A neutral Ti vacancy (V_Ti) (6-fold site) in Ti₅Pt₃ (P4̄m2) (calculated in a cell of 32 atoms) was studied in r2SCAN meta-GGA, where its largest displacement magnitude among host-lattice atoms equals 0.099 Å.
Within PBEsol+D3(BJ), the (100) surface of Sr4SbTe2Cl (I4/mmm) (13.0 Å film) is found to have a calculated direct gap E_g,dir of 1.474 eV.
A (112̄0)-oriented surface of CaBSi (P6̄m2) (10.6 Å thick film) was studied in DFT-LDA, where its average DOS within approximately ±0.2 eV of the Fermi level equals 0.436 states/eV per atom.
Within DFT (PBEsol), BaCu₂P₂ (Cmme) (remark: doubtful: it relaxed to a cell whose proportions differ from the given one's by over 8%) is found to have an average DOS within approximately ±0.4 eV of the Fermi level of 0.345 states/eV per atom.
Ti5Mo5Ge3Si3 (Cm) was studied in PBEsol+DMFT, where its max. long-lived d moment (PM state) equals 0.106 Bohr magnetons and its maximum short-time (τ = 0) d-shell moment equals 1.763 Bohr magnetons.
Within r2SCAN meta-GGA, the neutral As self-interstitial (Asᵢ) in SrCaAg₂As₂ (P3̄m1) (pure-element reservoirs, 24-atom supercell) is found to have an energy of formation of 1.78 eV.
Within HISS, a (111) film of Pt (about 9 Å thick) is found to have an electron work function of 5.95 eV.
Within PET-MAD-S 1.6 (machine-learned potential), Sc8S (P-62m) is found to have a mean atomic volume of 22.6 Å³ per atom.
A (001)-oriented surface of Pd₅Al₂ (C2/c) (7.1 Å thick film) was studied in AM05, where its electron work function equals 4.44 eV.
Within rVV10, a neutral S vacancy (V_S) (next to 2 Cd and 3 Pb) in Pb₃CdS₄ (Imm2) (pure-element reservoirs, 24-atom supercell) is found to have an energy of formation of 2.36 eV.
NaO (P63/mmc) was studied in DFT (PBEsol), where its mean atomic volume equals 12.4 Å³ per atom. Measurements on NaO (P-62m) find a volume of 12.40 Å³/atom (diffraction).
TaRh₂ (Cmmm) was studied in r2SCAN+rVV10 (remark: doubtful: it includes the strain energy of another functional's geometry), where its formation energy from the elements equals -0.63 eV atom⁻¹.
Within r2SCAN meta-GGA, HfGa₃ (Fmmm) is found to have an average DOS within approximately ±0.4 eV of the Fermi level of 0.260 states/eV per atom.
Within PBE0, a neutral S vacancy (V_S) (site 2 of 6) in Cd₄HgZnS₆ (P3m1) (calculated in a cell of 36 atoms) is found to have a calculated largest spacing between adjacent energy levels near the Fermi level of 1.986 eV and a calculated ε(lowest unoccupied) − ε(highest occupied) of 1.986 eV.
A (112̄0)-oriented surface of InMnVF₆ (P312) (8.2 Å thick film) was studied in r2SCAN+rVV10, where its magnetization M equals 0.78 Bohr magnetons per atom.
Neutral antisite Al on the Ir sublattice (Al_Ir) (next to 4 Al and 8 Ir) in Ir₆InAl (P4/mmm) (pure-element reservoirs, 32-atom supercell) was studied in HSE06 hybrid DFT (remark: doubtful: it includes the strain energy of another functional's geometry), where its energy of formation equals -1.63 eV.
Neutral antisite Ru on the Si sublattice (Ru_Si) in NbRu₃Si₂ (P4/mmm) (calculated in a cell of 24 atoms) was studied in r2SCAN meta-GGA (remark: doubtful), where its average DOS within approximately ±0.4 eV of the Fermi level equals 0.573 states/eV per atom.
Neutral antisite Ge on the As sublattice (Ge_As) (8-fold site) in Hf₂GeAs₃ (P4̄m2) (calculated in a cell of 24 atoms) was studied in r2SCAN meta-GGA, where its mean outward relaxation of the nearest neighbours around the defect equals -0.015 Å and its largest displacement magnitude among host-lattice atoms equals 0.038 Å.
A (100) film of BaZnTiSe4 (about 12 Å thick (on the ordered crystal's own axes), with Te for the outermost Se) was studied in DFT (PBEsol), where its CBM depth below vacuum equals 4.26 eV.
InSbTe₃ (P2/m) was studied in rev-vdW-DF2, where its average DOS within approximately ±0.2 eV of the Fermi level equals 0.330 states/eV per atom.
Within MACE-MPA-0 (machine-learned potential), a neutral Cu vacancy (V_Cu) (site 1 of 2) in YPd₆Cu₆ (C2/m) (pure-element reservoirs, 26-atom supercell) is found to have an energy of formation of 1.23 eV.
NiPt₃TiSi₃ (Cmm2) was studied in SOGGA, where its average DOS within approximately ±0.4 eV of the Fermi level equals 0.542 states/eV per atom.
LaBi₃In₄O₁₂ (Pm) was studied in r2SCAN meta-GGA, where its electron band mass equals 0.99 m0.
A (010)-oriented surface of InSb₂Se (P1̄) (14.0 Å thick film) was studied in DFT-LDA, where its calculated direct gap E_g,dir equals 0.743 eV.